Calculated properties

Ga2TeSe (P3m1); HSE06@PBE; theoretical lowest direct bandgap: 0.970 eV [observed: GaTe0.5Se0.5 (alloy, monoclinic, C2/m): band gap = 1.8 eV (nanostructure, photoluminescence)]
SnPI (Cm), +2.25% shear strain between [010] and [001]; DFT-r2SCAN; theoretical lowest direct bandgap: 0.626 eV
Al1 N4 Sc3 (Cmmm); r2SCANh; theoretical lowest direct bandgap: 1.339 eV
Mg4 S3 Te1 (Pm); DFT-r2SCAN; theoretical lowest direct bandgap: 2.728 eV
Al1 B1 N2 (P-6m2); r2SCAN0; theoretical lowest direct bandgap: 4.698 eV
wurtzite beryllium telluride (P6_3mc); HSE06@PBE; theoretical lowest direct bandgap: 3.570 eV [observed: BeTe (F-43m): smallest direct gap = 4.2 eV]
AgPb4O4Cl (P4/n); DFT (LDA); theoretical lowest direct bandgap: 2.378 eV
tausonite (strontium titanate), -3.6% biaxial (110) strain at constant perpendicular cell length; DFT-PBE; theoretical lowest direct bandgap: 2.103 eV [observed: unstrained SrTiO3 (perovskite, Pm-3m): smallest direct gap = 3.75 eV (ellipsometry)]
ilmenite-type lithium metaarsenate; GW (G₀W₀@PBE); theoretical lowest direct bandgap: 6.314 eV
Br2 Cd1 H2 K2 (P4/mmm); HSE03; theoretical lowest direct bandgap: 3.520 eV
Hg1 S1 Se1 Zn1 (R3m), -0.5% (0001) biaxial strain; DFT-PBE; theoretical lowest direct bandgap: 0.283 eV
I4 S2 Sb4 Se1 Te1 (Pm); HSE06@PBE; theoretical lowest direct bandgap: 1.648 eV
Al6P5As (C222); HSE06@PBE; theoretical lowest direct bandgap: 2.231 eV
antimony selenide (Pnma), +3% strain along [010], no Poisson relaxation; HSE06@PBE; theoretical lowest direct bandgap: 1.206 eV [observed: unstrained Sb2Se3 (Pnma): smallest direct gap = 1.22 eV]
Al1 Ga1 O3 (R3c), +2.4% uniaxial strain parallel to [0001]; PBE+D3; theoretical lowest direct bandgap: 3.805 eV [observed: Al1 Ga1 O3 (alloy, R-3c): band gap = 6.45 eV (film, XPS energy-loss onset)]
rutile magnesium fluoride (P4_2/mnm); HSEsol; theoretical lowest direct bandgap: 9.258 eV [observed: band gap = 12.2 eV]